Simulation summary

InGa2N2Sb (Imm2); PET-OMat-S (machine-learned potential) (remark: without LO-TO splitting); highest zone-center phonon frequency 601 cm-1
rutile MgF2 (P42/mnm, #136); DFT (LDA) (remark: without LO-TO splitting); highest zone-center phonon frequency 525 cm-1; vs expt.: highest zone-centre phonon 511.2 cm⁻¹ (rutile, single crystal, 300 K, Raman spectroscopy)
tetragonal CuAsS2 (P-4m2, #115); PET-OMat-S (machine-learned potential) (remark: without LO-TO splitting); highest zone-center phonon frequency 220 cm-1
InGa2YN4 (P3m1); DFT-PBEsol (remark: without LO-TO splitting); highest zone-center phonon frequency 660 cm-1
cubic zirconium carbide (ZrC) (Fm-3m, #225), constrained to the TiC lattice; CHGNet 0.3.0 (machine-learned potential) (remark: without LO-TO splitting); highest zone-center phonon frequency 482 cm-1
rhombohedral tin silicide (SnSi3) (R3m, #160), constrained to the GeSi3 lattice; GFN1-xTB (tight binding) (remark: without LO-TO splitting); highest zone-center phonon frequency 512 cm-1
zinc-blende GaP (F-43m), +2% biaxial strain in the (110) plane, other dimensions held; DFT-PBEsol (remark: without LO-TO splitting); highest zone-center phonon frequency 343 cm-1; vs expt.: unstrained GaP (zinc blende, F-43m): highest zone-centre phonon 367 cm⁻¹ (Raman spectroscopy)
L12 Ag3In, +3% axial strain along [001] at fixed cross-section; DFT-PBE (remark: without LO-TO splitting); highest zone-center phonon frequency 130 cm-1
zinc-blende BP (F-43m, #216); PBE+D4 (remark: without LO-TO splitting); highest zone-center phonon frequency 823 cm-1; vs expt.: highest zone-centre phonon 794 cm⁻¹ (zinc blende, 300 K, Raman scattering)
orthorhombic BaB3C5 (Amm2, #38); SevenNet-l3i5 (machine-learned potential) (remark: without LO-TO splitting); highest zone-center phonon frequency 1286 cm-1
α-GeTe; WC (remark: without LO-TO splitting); highest zone-center phonon frequency 123 cm-1; vs expt.: highest zone-centre phonon 122 cm⁻¹ (rhombohedral, A1 mode, Raman)
rhombohedral hafnium molybdenum nitride (Hf4MoN5) (R-3m, #166); MACE-MPA-0 (machine-learned potential) (remark: without LO-TO splitting); highest zone-center phonon frequency 470 cm-1
fluorite CaF2; DFT-PBEsol (remark: without LO-TO splitting); highest zone-center phonon frequency 320 cm-1; vs expt.: highest zone-centre phonon 320 cm⁻¹ (fluorite, Raman spectroscopy)
Co4NbZrSi4 (C2/m); MACE-MPA-0 (machine-learned potential) (remark: without LO-TO splitting); highest zone-center phonon frequency 481 cm-1
rhombohedral scandium aluminum nitride (ScAlN2) (R-3m, #166), ε_biax = +1% in the (11-20) plane; PET-OMat-S (machine-learned potential) (remark: without LO-TO splitting); highest zone-center phonon frequency 656 cm-1
tetragonal intermetallic FePt2Ni (P4/mmm, #123); EAM (force field) (remark: without LO-TO splitting); highest zone-center phonon frequency 240 cm-1